DFT results

Ba2AgSbO6 [I4/m, No. 87], uniaxially strained by +2.4% along [001]
functional: DFT-HSE06
CBM effective mass: 3.94 mₑ

Se2S [P21, No. 4]
functional: MN15-L
CBM effective mass: 1.44 mₑ

Li2NbVS4 [P-6m2]
functional: DFT-r2SCAN
remark: doubtful: the gap is so narrow that the bands may be inverted
CBM effective mass: 0.86 mₑ

zinc-blende BeS [F-43m], -2% biaxial strain in the (001) plane
functional: DFT-r2SCAN
CBM effective mass: 0.36 mₑ

HfO2 [Pmn21], +3.38% shear strain between [100] and [010]
functional: TASK
CBM effective mass: 1.09 mₑ

Cs2HfBr5I [I4mm], -1% biaxial strain in the (110) plane
functional: DFT-HSE06
remark: doubtful
CBM effective mass: 1.50 mₑ

ZrSn3S8 (zirconium tin sulfide) [P3m1, No. 156]
functional: r2SCAN+D3(BJ)
CBM effective mass: 0.56 mₑ

PbCd2SeTe2 [P3m1, No. 156], under an applied pressure of 2 GPa
functional: DFT (LDA)
remark: doubtful: the result may owe much to the strain of another method's geometry
CBM effective mass: 0.17 mₑ

Sr3NiN2O [P4/mmm, No. 123], biaxially strained by +1.5% in the (001) plane, cell otherwise fixed
functional: DFT-PBEsol
remark: doubtful: the gap is so narrow that the bands may be inverted
CBM effective mass: 2.89 mₑ

C4H11NO2 [P21/c], at 1.5 GPa
functional: r2SCAN+D4
CBM effective mass: 1.13 mₑ

Cd5MgS5Se [Cm, No. 8]
functional: DFT-r2SCAN
CBM effective mass: 0.17 mₑ

Mg2HgBeTe4 [P3m1]
functional: WC
CBM effective mass: 0.10 mₑ

N-Nb2O5
functional: HISS
CBM effective mass: 0.67 mₑ
experiment: Nb2O5 (α): electron mass 4 m_e (oxygen-deficient, n-type, Seebeck effect)

TiO2-B, uniaxially strained by -1% along [100]
functional: DFT-r2SCAN
CBM effective mass: 2.09 mₑ
experiment: unstrained TiO2 (anatase, I41/amd): electron mass 1 m_e (approximate)

Ag2I4BrCl [Pm]
functional: DFT-PBEsol
CBM effective mass: 0.47 mₑ

LuAgSSe [C2/m, No. 12]
functional: DFT-PBEsol
remark: doubtful
CBM effective mass: 0.84 mₑ

ordered In0.6Ga0.4N [I-4m2, No. 119]
functional: DFT (LDA)
remark: doubtful: the gap is so narrow that the bands may be inverted
CBM effective mass: 0.03 mₑ

Na2Li2MgZnTe4 [Cm], +3.6% uniaxial strain along [010]
functional: DFT-PBEsol
CBM effective mass: 0.16 mₑ

Föppl-structure LiO
functional: DFT (LDA)
CBM effective mass: 0.95 mₑ

C6H3Cl3 [C2/c], -2.4% biaxial strain in the (001) plane, other dimensions held
functional: rVV10
remark: doubtful
CBM effective mass: 2.58 mₑ

K2LiScBr6 (potassium lithium scandium bromide) [P4/mcc, No. 124]
functional: DFT-PBEsol
CBM effective mass: 2.30 mₑ

BaLaCuS2Se [Cmcm, No. 63]
functional: DFT-PBEsol
CBM effective mass: 0.77 mₑ

zinc-blende CdSe [F-43m, No. 216], uniaxially strained by +2.25% along [111]
functional: DFT-r2SCAN
CBM effective mass: 0.09 mₑ
experiment: CdSe (F-43m): electron mass 0.119 m_e (film, doped, 10.5 nm, 4.2 K, cyclotron resonance)

C2I4O2Pt2 [C2/c, No. 15], under biaxial strain of -0.75% in the (001) plane
functional: r2SCAN+D3(BJ)
remark: doubtful
CBM effective mass: 1.93 mₑ